Simulation summary

When the lithium ruthenium niobium oxide Li2RuNbO6 (R-3) is calculated with r2SCAN, the largest atomic magnetic moment is 1.44 Bohr magnetons, the magnetization is 0.00 T and the energy of the lowest non-ferromagnetic order relative to the ferromagnetic state is -133 meV per magnetic atom.

When the silver scandium iridium oxide AgScIr2O6 (C2/m) is calculated with r2SCAN (remark: the magnetic order is undecided), the largest atomic magnetic moment is 0.09 Bohr magnetons, the magnetization is 0.01 T, the abs((N_↑ − N_↓)/(N_↑ + N_↓)) at E_F is 2 % and the energy of the lowest non-ferromagnetic order relative to the ferromagnetic state is 0.0 meV per magnetic atom.

We ran r2SCAN on the nickel molybdenum oxide Ni2MoO5 (I4_1/amd) and found that its largest atomic magnetic moment is 1.55 Bohr magnetons, its magnetization is 0.00 T and its energy of the lowest non-ferromagnetic order relative to the ferromagnetic state is -53 meV per magnetic atom.

We ran r2SCAN on TiMo2In intermetallic (P4/nmm) (remark: the magnetic order is undecided) and found that its largest atomic magnetic moment is 0.08 Bohr magnetons, its magnetization is 0.00 T, its abs((N_↑ − N_↓)/(N_↑ + N_↓)) at E_F is 0.00 % and its energy of the lowest non-ferromagnetic order relative to the ferromagnetic state is 0.0 meV per magnetic atom.

When the chromium beryllium phosphide Cr3BeP2 (Pmc2_1) is calculated with r2SCAN, the largest atomic magnetic moment is 2.80 Bohr magnetons, the magnetization is 0.00 T and the abs((N_↑ − N_↓)/(N_↑ + N_↓)) at E_F is 0.00 %.

We ran r2SCAN+rVV10 on the ruthenium tungsten oxide RuWO6 (P2_1/c) (remark: the magnetic order is undecided) and found that its largest atomic magnetic moment is 0.34 Bohr magnetons, its magnetization is 0.00 T, its abs((N_↑ − N_↓)/(N_↑ + N_↓)) at E_F is 0.00 % and its energy of the lowest non-ferromagnetic order relative to the ferromagnetic state is -1 meV per magnetic atom.

We ran r2SCAN on the copper oxide Cu7O3 (P2/m) and found that its largest atomic magnetic moment is 0.58 Bohr magnetons, its magnetization is 0.00 T, its abs((N_↑ − N_↓)/(N_↑ + N_↓)) at E_F is 0.00 % and its energy of the lowest non-ferromagnetic order relative to the ferromagnetic state is -39 meV per magnetic atom.

When the platinum germanide Pt4Ge (P4/mmm) is calculated with r2SCAN (remark: the magnetic order is undecided), the largest atomic magnetic moment is 0.24 Bohr magnetons, the magnetization is 0.04 T, the abs((N_↑ − N_↓)/(N_↑ + N_↓)) at E_F is 13 % and the energy of the lowest non-ferromagnetic order relative to the ferromagnetic state is 0.0 meV per magnetic atom.

When Ti9V2Co2NiC11 (P4/mmm) is calculated with r2SCAN (remark: the magnetic order is undecided), the largest atomic magnetic moment is 1.70 Bohr magnetons, the magnetization is 0.20 T, the abs((N_↑ − N_↓)/(N_↑ + N_↓)) at E_F is 5 % and the energy of the lowest non-ferromagnetic order relative to the ferromagnetic state is -0.2 meV per magnetic atom.

When the strontium lanthanum iron silicide SrLaFe4Si4 (P4/mmm) is calculated with r2SCAN, the largest atomic magnetic moment is 2.40 Bohr magnetons, the magnetization is 0.00 T, the abs((N_↑ − N_↓)/(N_↑ + N_↓)) at E_F is 0.00 % and the energy of the lowest non-ferromagnetic order relative to the ferromagnetic state is -20 meV per magnetic atom.

When CoO (P63/mmc) is calculated with r2SCAN+U, the largest atomic magnetic moment is 2.58 Bohr magnetons and the energy of the lowest non-ferromagnetic order relative to the ferromagnetic state is -65.1 meV per magnetic atom. Experiment gives CoO (Fm-3m) an ordered moment of 3.98 μB (for Co).

When Ni2TiSiO6 (P-1) is calculated with r2SCAN+U, the largest atomic magnetic moment is 1.72 Bohr magnetons and the energy of the lowest non-ferromagnetic order relative to the ferromagnetic state is -2 meV per magnetic atom.